Calculated properties

As measured, AgBiSe2 (R-3m) has a volume of 24.77 Å³/atom (diffraction). According to r2SCAN+D4, rhombohedral AgBiSe₂ (R-3m, no. 166) has a volume per atom of 24.5 Å³ per atom.
Experiment gives BaAuSn3 (I4mm) a volume of 27.75 Å³/atom (293 K, diffraction). According to DFT (r2SCAN), BaAuSn₃ (I4mm, no. 107) has a volume per atom of 28.6 Å³ per atom.
At the r2SCAN+U fit to orders, Monte Carlo level, ordered W₀.₅Mo₀.₅F₃ (P4/mmm, no. 123) (transition: Néel) shows an antiferromagnetic ordering temperature T_N by total-energy mapping of 294 K.
At the DFT (r2SCAN) level, Cs₂GeI₄Br₂ (Imm2, no. 44) shows a magnetic moment per atom of 0.00 μB/atom.
According to hybrid DFT (HSE06), K4BaO3 (Imm2) has a computed minimum vertical gap between the valence and conduction bands of 2.99 eV, a crystallographic density D_x of 2.96 g/cc and an energy above the convex hull of competing phases of 25 meV atom⁻¹.
At the r2SCAN+rVV10 level, Cs₂NiGeCl₆ (Fm-3m, no. 225) shows a magnetic moment per atom of 0.00 μB/atom.
At the DFT (r2SCAN) level, Sc₃SiC₄ (Immm, no. 71) shows a volume per atom of 11.1 Å³ per atom.
At the r2SCAN+rVV10 level, CrVS3 (R-3) shows a maximum atomic magnetic moment μ_max of 2.65 μ_B, a μ_0M of 0.00 T and an energy gain of the FM state over the most stable alternative spin configuration of -12 meV per magnetic atom.